As measured, F2OSn2 (C2/m) has a = 9.296, b = 8.076, c = 5.074 Å (diffraction structure determination, on the paper's own axes). rev-vdW-DF2 gives monoclinic F<sub>2</sub>OSn<sub>2</sub> (C2/m) (-0.8% isotropic strain within the (100) plane) a lattice constant b of 7.842 Å and a lattice constant c of 5.138 Å.
MACE-MPA-0 (machine-learned potential) gives PbSrHf2O6 (Amm2) a formation energy of -3.13 eV per atom.
DFT (LDA) gives orthorhombic O<sub>6</sub>PbSnSrTi (Pmm2) (-3% isotropic strain within the (001) plane) a volume of 12.3 Å³ per atom.
SevenNet-0 (machine-learned potential) gives low-cristobalite aluminum phosphate (C222<sub>1</sub>) an energy relative to the P3221 structure of -7.40 meV/atom.
PET-MAD-S 1.6 (machine-learned potential) gives monoclinic As<sub>3</sub>Ga<sub>2</sub>In<sub>2</sub>Sb (Pm) (+2% isotropic strain within the (001) plane) a volume of 27.7 Å³ per atom.
PBE0@PBE gives Na2ReCl6 (Fm-3m) a theoretical band gap of 3.19 eV.
WC predicts that orthorhombic N<sub>3</sub>Nb<sub>2</sub>V (Immm) (P = 3 GPa) has a magnetic moment of 0.14 μB per atom.
DFT (LDA) gives monoclinic MoO<sub>8</sub>V<sub>3</sub> (C2/m) (+1.5% isotropic strain within the (001) plane) a magnetic moment of 0.35 μB per atom.
revTPSS gives rhombohedral CoNiSi<sub>4</sub> (R-3m) a density of states within about 0.2 eV of the Fermi level of 0.175 states/eV per atom.
DFT-PBEsol gives orthorhombic CoFe<sub>2</sub>Ni<sub>2</sub>Pd<sub>3</sub> (Pmmm) a density of states within about 0.2 eV of the Fermi level of 0.595 states/eV per atom, a spin polarisation near the Fermi level of -53.50 % and a largest spin moment on one atom of 2.967 μB.
GFN1-xTB (tight binding) gives orthorhombic Co<sub>4</sub>NiSi<sub>10</sub> (Immm) (remark: without LO-TO splitting) a highest zone-center phonon of 385 cm⁻¹.
DFT-PBEsol gives orthorhombic MoP<sub>3</sub>TaW (Amm2) (+2.4% uniaxial strain parallel to [100]) a theoretical band gap of 0.00 eV.
DFT-PBEsol predicts that eta-N<sub>3</sub>Ta<sub>2</sub> has a formation energy of -1.25 eV per atom.
DFT-PBE gives tetragonal MoO<sub>12</sub>W<sub>3</sub> (P4) a formation energy of -2.10 eV per atom.
DFT-PBE gives orthorhombic AsN<sub>4</sub>ScY<sub>2</sub> (Pmm2) (remark: doubtful: the gap is so narrow that the bands may be inverted) an electron effective mass of 0.54 electron masses.
MACE-MPA-0 (machine-learned potential) predicts that Mn3FeSi4 (R3) (+1% uniaxial strain along [0001]) has a volume of 11.6 Å³ per atom.